crystal, symmetry, case, measured, functional, remark, result
tetragonal CoIr4Ta3, No. 123, on the lattice of Ta3Ir4Al, -, SOGGA, -, calculated electronic band gap 0.00 eV
tetragonal Pd2ZrMg, No. 119, -, -, r²SCAN, -, E_form -0.66 eV per atom
La2FeAlO6, C2/m, +1% biaxial strain in the (001) plane, -, GGA-PBEsol, doubtful: two programs disagree under PBEsol, calculated electronic band gap 0.39 eV
trigonal InSb4Se7, No. 164, -, -, r2SCAN+rVV10, -, density of states N(E) averaged over approximately E_F ± 0.4 eV 0.240 states/eV per atom
rhombohedral Sc6TeO12, No. 148, at 8 GPa, -, CHGNet 0.3.0 (machine-learned potential), -, volume 11.1 Å³ per atom
orthorhombic Fe2MnSi3, No. 65, -, -, HSE, -, magnetic moment per atom 1.07 μB/atom
W5Se8, C2/m, -, -, LDA, doubtful: it includes the strain energy of another functional's geometry, E_form -0.23 eV per atom
hexagonal Ga3PdAgRhY3, No. 174, -1.5% uniaxial strain along [11-20], -, HSE, -, calculated electronic band gap 0.00 eV
orthorhombic Co2Cr2VNb3, No. 65, -, -, HSE, doubtful: it includes the strain energy of another functional's geometry, configurational energy (I4mm ordering taken as zero) -35.84 meV atom⁻¹
trigonal Ni2CoHf3Si3, No. 156, -, -, MS1, doubtful: it includes the strain energy of another functional's geometry, E_form -0.40 eV per atom
ScInO3, R-3, -, -, GGA-PBEsol, -, volumetric mass density 5.282 g/cm^3; average nearest-neighbour interatomic distance 2.069 Å; a-axis length 5.457 Å; length of lattice vector c 15.20 Å; In-site bond length averaged over the 6 nearest neighbours 2.184 Å
orthorhombic GaAlLi2K4P4, No. 23, at 6 GPa, -, PET-MAD-S 1.6 (machine-learned potential), -, volume 20.0 Å³ per atom
tetragonal CoErC, No. 131, -1.6% uniaxial strain along [100], -, GGA-PBEsol, -, density of states N(E) averaged over approximately E_F ± 0.2 eV 1.891 states/eV per atom; spin polarization near the Fermi level -74.71 %; highest spin magnetic moment among all atomic sites 2.675 μB; elastic strain energy 4.079 meV atom⁻¹; uniaxial tensile stress (negative in compression) -5.770 GPa
LaNiO6Br, P312, spins 120° spiral, -, HSE, -, magnetic moment per atom 0.00 μB/atom
HgMg3Se3Te, P3m1, -, -, TASK, -, hole effective mass (harmonic mean over directions) 0.349 m0
monoclinic CF2OS, No. 14, -1.5% biaxial strain in the (010) plane, -, r2SCAN+D3(BJ), -, calculated electronic band gap 3.62 eV
orthorhombic Sn2SrSe3, No. 71, "+2.4% uniaxial strain along [010], other dimensions held", -, HLE17, -, "calculated direct gap E_g,dir 1.465 eV"
Fe2CoCuB4, Imm2, -, -, GGA-PBEsol, -, density of states N(E) averaged over approximately E_F ± 0.2 eV 0.508 states/eV per atom; spin polarization near the Fermi level -38.63 %; highest spin magnetic moment among all atomic sites 0.878 μB
rhombohedral Hg3MgS2Se2, No. 160, -2% biaxial strain in the (0001) plane, -, r²SCAN, -, a-axis length 4.168 Å; length of lattice vector c 42.10 Å; volumetric mass density 6.671 g/cm^3; average nearest-neighbour interatomic distance 2.548 Å; shortest center-to-vertex distance in the Hg coordination polyhedron 2.550 Å; maximum first-shell bond length around mercury 2.662 Å
monoclinic C3H9IPb, No. 11, -, -, rVV10, -, B_0 10 GPa
tetragonal CsO2, I4/mmm, +1.2% biaxial strain in the (001) plane, unstrained CsO2 (I4/mmm): volume = 24.55 Å³/atom (diffraction), optB88-vdW, -, volume 23.1 Å³ per atom
tetragonal GaFeO4, No. 109, -, -, HSE12s, -, highest spin magnetic moment among all atomic sites 3.118 μB
rhombohedral Y5N, No. 166, "-2.25% uniaxial strain along [1-100], other dimensions held", -, HSE, -, calculated electronic band gap 0.00 eV
monoclinic Nb4Ta2Ti, No. 12, on the lattice of TiTa2W4, -, r²SCAN, -, density of states N(E) averaged over approximately E_F ± 0.2 eV 1.385 states/eV per atom
trigonal PtCs2TeO6, No. 164, -, -, HSE, -, "calculated direct gap E_g,dir 4.882 eV"
monoclinic C18H10I2N2, No. 14, -, -, rVV10, -, lowest ω_opt(Γ) (< 0 if imaginary) 22.51 cm^-1
trigonal PbBa2Te3, No. 164, -1% biaxial strain in the (0001) plane, -, r²SCAN, -, hole effective mass (harmonic mean over directions) 0.570 m0; elastic strain energy 1.346 meV atom⁻¹; mean biaxial stress (tension positive) -0.486 GPa
rhombohedral mercury selenide (HgSe), No. 160, on the lattice of CdSe, unstrained HgSe (F-43m): bulk modulus = 53.8 GPa, r²SCAN, -, B_0 57 GPa
In7GaSe4S4, P3m1, at 2 GPa, -, rev-vdW-DF2, -, CBM effective mass 0.10 m0
hexagonal PtZrMg, No. 189, -, -, GGA-PBEsol, -, density of states N(E) averaged over approximately E_F ± 0.2 eV 0.763 states/eV per atom; shear modulus (VRH average) 33.84 GPa; modulus of elasticity (Hill average) 93.43 GPa; stiffness matrix element C11 172.3 GPa; stiffness matrix element C12 103.8 GPa; stiffness matrix element C13 120.8 GPa
orthorhombic PdRu3Sc4, No. 65, -, -, r²SCAN, -, a-axis length 6.440 Å; lattice parameter b 12.86 Å; length of lattice vector c 3.225 Å; volumetric mass density 7.331 g/cm^3; average nearest-neighbour interatomic distance 2.763 Å
monoclinic GaAlIn8As10, No. 8, +2% uniaxial strain along [010], -, PET-OMAD-S (machine-learned potential), -, volume 27.3 Å³ per atom